We ran r2SCAN+rVV10 on monoclinic PdS2 (palladium disulfide) (space group C2/m) (spin-restricted) and found that its E_f is -0.29 eV atom⁻¹. Experiment gives PdS2 (Pbca) a formation enthalpy of -78.21 kJ/mol, or -0.2702 eV/atom (298 K, experimental value quoted from the compilation of Kubaschewski et al.).
When rhombohedral Ti2B2N (space group R-3m) is calculated with DFT-r2SCAN, the ρ_calc is 4.88 g/cm^3, the signed distance to the hull of all other phases (positive above) is 72 meV atom⁻¹, the cohesive energy (E_coh) is 6.68 eV atom⁻¹ and the electronic DOS g(E_F) is 0.34 per eV per atom.
When the (100) facet of cubic CuScGe (space group F-43m) is calculated with DFT-r2SCAN, the workfunction is 3.71 eV.
We ran DFT-r2SCAN on tetragonal InAuTe2 (space group I-42m) and found that its incompressibility is 19 GPa.
When cubic MoLaN3 (space group I23) (spin-restricted) is calculated with DFT-r2SCAN, the volume is 13.0 Å³ per atom.
We ran DFT-HSE06 on rhombohedral BaTi(BO3)2 (barium titanium borate) (space group R-3) and found that its computed band gap is 4.21 eV.
We ran r2SCAN+rVV10 on orthorhombic SnO (tin(II) oxide) (space group Pbca) and found that its incompressibility is 20 GPa. In experiments on SnO (P4/nmm), the bulk modulus is 35 GPa.
When β-calcium tetraborate is calculated with DFT-r2SCAN, the modulus of rigidity is 124 GPa and the E is 288 GPa.